Computed values

DFT (PBE) predicts that orthorhombic copper(II) sulfide (space group Cmcm) has a heat of formation of -0.20 eV/atom. As measured, CuS (covellite, P63/mmc) has a formation enthalpy of -53.1 kJ/mol, or -0.275 eV/atom (298.15 K).

HSE06 hybrid DFT gives CrSiTe3 (chromium silicon telluride) (space group R-3) a calculated energy gap of 0.92 eV. Experiment gives it a band gap of 0.4 eV (layered rhombohedral R-3, single crystal, 300 K, UV-visible absorption).

HSE06 hybrid DFT predicts that CsBi2ClF6 (space group Imm2) has a calculated Eg (direct) of 5.69 eV.

HSE06 hybrid DFT predicts that AsCl5 (arsenic pentachloride) (space group Pmmn) has a calculated Eg (direct) of 2.39 eV.